DFT results

According to PBEsol, B2NP (R3m) (remark: doubtful: the gap is so narrow that the bands may be crossed or inverted) has a calculated band gap of 0.1 eV.
At the HSE06 level, monoclinic SiGe2N4 (P21/m, monoclinic) shows a calculated band gap of 4.2 eV.
At the HSE06@PBE level, α-quartz SiO2 shows a calculated band gap of 7.7 eV. Experiment gives it a band gap of 9.0 eV (quartz, approximate).
At the HSE03 level, CdHgSSe (R3m) shows a calculated band gap of 0.6 eV.
At the RPBE level, the cubic Mg2AuCd(1 1 0) surface (Fm-3m, cubic) (slab thickness = 9.4 Å) shows a calculated band gap of 0.0 eV.
At the HSE06@PBE level, a two-dimensional structure of orthorhombic PbSnO2 (Pmma, orthorhombic) (1L) shows a calculated band gap of 3.4 eV.
At the HSE06@PBE level, a two-dimensional structure of monoclinic GeP (C2/m, monoclinic) (1L) shows a calculated band gap of 2.3 eV. In the lab, bulk GeP (C2/m) shows a band gap of 0.9 eV.
At the PBE level, CsRbPt3S4 (Fmm2) shows a calculated band gap of 1.5 eV.
At the r2SCAN level, orthorhombic Cu2Ag2SO (Cmm2, orthorhombic) shows a calculated band gap of 0.9 eV.
According to PBE, the rhombohedral YZnPO(11-20) surface (R-3m, rhombohedral) (slab thickness = 9.6 Å) has a calculated band gap of 1.3 eV.
According to PBE, the (11-20) surface of In3Al2As2Sb3 (R3m) (8.9 Å film) has a calculated band gap of 1.0 eV.
At the PW91 level, the tetragonal AlSb(1 0 0) surface (I-4m2, tetragonal) (slab thickness = 13.7 Å) shows a calculated band gap of 0.0 eV. As measured, bulk AlSb (F-43m) has a band gap of 1.65 eV (300 K).
According to PBEsol, the tetragonal Ta2Si(1 0 1) surface (I4/mcm, tetragonal) (slab thickness = 7.8 Å) has a calculated band gap of 0.0 eV. In the lab, bulk Ta2Si (I4/mcm) shows a band gap of 0 eV (metallic, no gap).
According to GLLB-SC, ferroelectric LiNbO3 (R3c) has a calculated band gap of 6.0 eV. Measurements on LiNbO3 (R3c) find an optical gap of 3.78 eV (ferroelectric, direct, optical absorption).
At the r2SCAN level, monoclinic Sn2GePb (C2, monoclinic) shows a calculated band gap of 0.0 eV.
According to HSE06, the orthorhombic P2Te3(0 1 0) surface (Pnma, orthorhombic) (slab thickness = 5.8 Å) has a calculated band gap of 0.6 eV.
According to PBEsol, the (11-20) surface of NiHI (P63/mmc) (11.1 Å film) has a calculated band gap of 0.0 eV.
According to HSE06@PBE, monoclinic BaSe2 (C2/c, monoclinic) has a calculated band gap of 1.6 eV.
According to PBEsol, the (001) surface of HfZrN2 (I41/amd) (9.0 Å film) has a calculated band gap of 0.0 eV.
According to PBEsol, SiC (R-3m) has a calculated band gap of 0.3 eV. In experiments on SiC (4H, P63mc), the band gap is 3.1 eV (298 K).
According to PBEsol, the 4H-Cu(0001) surface (P63/mmc, hexagonal) (slab thickness = 10.4 Å) has a calculated band gap of 0.0 eV. In experiments on bulk Cu (Fm-3m), the band gap is 0 eV (a metal, no gap).
At the LDA level, rhombohedral TlAlSSe (R3m, rhombohedral) shows a calculated band gap of 0.0 eV.
At the r2SCAN level, a (001) film of NiFe (about 9 Å thick ({10-10} on the underlying hexagonal axes)) shows a calculated band gap of 0.0 eV.
According to r2SCAN, fluorite CdF2 (Fm-3m, cubic) has a calculated band gap of 3.6 eV. When it is measured, the band gap is 7.8 eV (an indirect gap, at an unstated temperature).
According to PBEsol, the trigonal Ga2CO(11-20) surface (P3m1, trigonal) (slab thickness = 6.6 Å) has a calculated band gap of 0.0 eV.
According to HSE06@PBE, Cs2NaLiH4O4 (Cm) has a calculated band gap of 4.5 eV.
According to PBE0, orthorhombic K4SnI6 (Pbam, orthorhombic) has a calculated band gap of 4.0 eV.
According to r2SCAN, 3R-WS2 (R3m) has a calculated band gap of 1.0 eV. In experiments on WS2 (R3m), the optical gap is 2.07 eV (3R).
At the PBEsol level, monoclinic Ga2AlP2As (Cm, monoclinic) shows a calculated band gap of 1.4 eV.
According to HSE06, hexagonal ordered Mg0.5Zn0.5Se (P63mc, hexagonal) has a calculated band gap of 2.6 eV.
At the LDA level, the zinc-blende GaSb(1 1 0) surface (F-43m, cubic) (slab thickness = 12.8 Å) shows a calculated band gap of 0.4 eV. Experiment gives bulk GaSb (sphalerite, F-43m) a band gap of 0.7 eV.
At the revPBE level, Si3GeO8 (C2) shows a calculated band gap of 4.8 eV.